Calculated properties

When unstrained TiO2 (anatase, I41/amd) is measured, the band gap is 3.2 eV. anatase TiO2 in I41/amd (+3% biaxial strain in the (100) plane) was studied in HSE, where its theoretical band gap equals 3.73 eV.

Within GGA-PBEsol, HfZr2TiSe8 in Pmm2 is found to have a density ρ of 6.569 g/cm³, an average nearest-neighbor distance of 2.699 Å, a cell length a of 4.876 Å, a unit-cell edge length b of 6.568 Å, a unit-cell edge length c of 8.214 Å and an average of the 10 shortest interatomic distances from the Se site of 3.054 Å.

Experimentally, unstrained InN (Fm-3m) has a bulk modulus of 170 GPa. rock-salt indium nitride (lattice parameters set to ZrN values) was studied in GGA-PBE, where its bulk modulus K equals 226 GPa.

In in P63/mmc was studied in GGA-PBEsol, where its lowest optical-branch frequency at the BZ center (negative for an imaginary mode) equals 14.34 cm^-1.